Calculated properties

crystal & space group & case & observed & method & remark & result \\
\hline
SrPd$_{2}$As$_{2}$P$_{2}$ & Immm, orthorhombic & - & - & DFT-PBEsol & - & aggregate shear-wave velocity V$_{S}$ 1.951 km s⁻¹; Debye temperature from elastic constants 238.6 K \\
Mn$_{2}$Fe$_{5}$Co(100) & I4mm, tetragonal & 3.9 Å slab & - & hybrid DFT (HSE06) & doubtful & WF 4.57 eV \\
KCdBiCl$_{6}$(11-20) & P312, trigonal & 13.8 Å slab & - & r²SCAN+SOC & doubtful: it includes the strain energy of another functional's geometry & surface energy γ 0.20 J m-2 \\
fergusonite LaNbO$_{4}$ & C2/c, monoclinic & - & a = 7.358, b = 11.538, c = 5.213 Å (single crystal, single-crystal X-ray diffraction, on the paper's own axes) & DFT (r2SCAN) & - & unit-cell edge length a 7.400 Å; b lattice parameter 11.56 Å; lattice constant c 5.240 Å; cell angle beta (conventional cell) 131.5 deg \\
TaMoN & P4/nmm & - & - & mBEEF & - & N(E) within ~0.4 eV of E$_{F}$ 0.268 states/eV per atom \\
BaB$_{2}$VO$_{6}$ & R-3, rhombohedral & - & - & DFT (r2SCAN) & - & calculated maximum gap around the Fermi energy 0.703 eV; calculated HOMO-LUMO energy gap ΔE$_{HL}$ 0.582 eV \\
chalcopyrite Ga$_{0.5}$Al$_{0.5}$As(110) & - & 14.0 Å slab & - & r²SCAN+SOC & doubtful: it includes the strain energy of another functional's geometry & surface energy γ 0.80 J m-2 \\
AsP & R-3m, rhombohedral & free-standing 2D crystal, 1 monolayer & bulk AsP (alloy, Cmce): band gap = 0.23 eV (FTIR absorption) & r²SCAN+D3(BJ) & - & calculated direct gap E$_{g}$,dir 2.446 eV \\
La2Rh2In & P4/mbm & (100) surface, 7.6 Å film & - & optB88-vdW & - & N(E) within ~0.2 eV of E$_{F}$ 0.488 states/eV per atom \\
Mn$_{2}$FeB$_{2}$ & P4/mbm, tetragonal & - & - & DFT (r2SCAN) & - & unit-cell edge length a 5.484 Å; lattice constant c 2.969 Å \\
Ni$_{3}$CuSn$_{3}$(010) & Cm, monoclinic & 10.1 Å slab & - & DFT-PBEsol & - & surface energy γ 1.24 J m-2 \\
Rb$_{3}$VCO$_{8}$ & Cm, monoclinic & neutral missing O atom (Va$_\text{O}$) (site 5 of 6), relative to the pure elements, supercell of 26 atoms & - & hybrid DFT (HSE06) & - & formation enthalpy -0.11 eV \\
RbNiInCl6 & P312 & (11-20) surface, 9.5 Å film & - & SOGGA & doubtful: it includes the strain energy of another functional's geometry & surface energy γ 0.23 J m-2 \\
Ni$_{3}$Sn$_{2}$Sb(110) & Cmcm, orthorhombic & 11.8 Å slab & - & DFT (LDA) & - & WF 4.73 eV \\
Co9Ag7 & P3m1 & - & - & PET-OMat-S (machine-learned potential) & - & bulk elastic modulus 127 GPa \\
Ga2Ge2O7 & P21/c & - & - & hybrid DFT (HSE06) & - & calculated maximum gap around the Fermi energy 4.554 eV; calculated HOMO-LUMO energy gap ΔE$_{HL}$ 4.554 eV \\
CuIn$_{4}$(001) & P4/nbm, tetragonal & 17.3 Å slab & - & HSEsol & - & WF 3.93 eV \\
bixbyite In$_{2}$O$_{3}$ & Ia-3, cubic & substitutional Cr on the In site (CrIn) (site 1 of 2), 1 of 16 replaced & undoped In2O3 (cubic, Ia-3): band gap = 2.8 eV & hybrid DFT (HSE06) & doubtful & calculated maximum gap around the Fermi energy 2.348 eV \\
Zr$_{3}$Ni$_{4}$Bi$_{2}$Sb$_{2}$ & Fmm2, orthorhombic & neutral missing Zr atom (VZr) (site 1 of 2), supercell size: 33 atoms & - & hybrid DFT (HSE06) & - & calculated HOMO-LUMO energy gap ΔE$_{HL}$ 0.000 eV \\
WPd6Zn & P4/mmm & neutral Zn vacancy, 32-atom cell & - & hybrid DFT (HSE06) & - & N(E) within ~0.4 eV of E$_{F}$ 0.254 states/eV per atom \\
Mg$_{4}$AgCu(100) & I422, tetragonal & 6.5 Å slab & - & DFT (r2SCAN) & - & calculated VBM–CBM gap 0.00 eV \\
MgSc$_{4}$Zr & P4/mmm, tetragonal & - & - & PET-MAD-S 1.6 (machine-learned potential) & - & frequency of the lowest Γ-point optical mode (negative values denote imaginary frequencies) 76.68 cm⁻¹ \\
half-Heusler HfRuSb & - & - & - & TM & - & N(E) within ~0.2 eV of E$_{F}$ 1.232 states/eV per atom; avg. Fermi velocity v$_{F}$ 2.943 10⁵ m/s \\
HfSi$_{4}$Ge$_{2}$C$_{7}$ & Cm, monoclinic & - & - & DFT (r2SCAN) & - & formation energy per atom -0.09 eV per atom \\